crystal  symmetry  system  theory  theoretical energy band gap [eV]  measured
wurtzite SiGe  -  -  GW (G0W0 from PBE)  0.84  Si0.5Ge0.5 (alloy, amorphous): optical gap = 1.45 eV (film, hydrogenated a-Si,Ge:H, about 50 at.% Ge, glow discharge, Tauc plot)
MnMgSe2  P-4m2, tetragonal  under 0.5 GPa  r2SCANh  3.58  -
Ga2S2Te  I41md, tetragonal  (001) plane strained biaxially by +1.6%  HSE06@PBE  2.95  -
CrI2  P21, monoclinic  (010) plane strained biaxially by +3%  PBE+D3(BJ)  0.27  -
HfSe2  P63/mmc, hexagonal  under 2 GPa  GGA-PBE  0.00  HfSe2 (P-3m1) at ambient pressure: band gap = 1.1 eV
Ga5P2As2Sb  Imm2  on the lattice of Al5P2As2Sb  HSE06+D3(BJ)  1.23  -
tetragonal WO3  P4/ncc  -  HSE06@PBE  2.38  WO3 (P21/c): band gap = 2.7 eV
Nb2Pd3S8  Pbam, orthorhombic  -  r2SCANh  1.40  -
wüstite (FeO)  -  [111] axis strained uniaxially by +1.5%  GGA-PBEsol  0.00  -
Ge3SiO8  R-3, rhombohedral  -3% (10-10) biaxial strain, out-of-plane dimension fixed  HSE06@PBE  4.38  -
MnTe  Fm-3m, cubic  FM  HSE  0.00  MnTe (P63/mmc): band gap = 1.27 eV
cubic SnBaO3  Pm-3m, cubic  -  HSE  1.87  band gap = 3.1 eV (perovskite)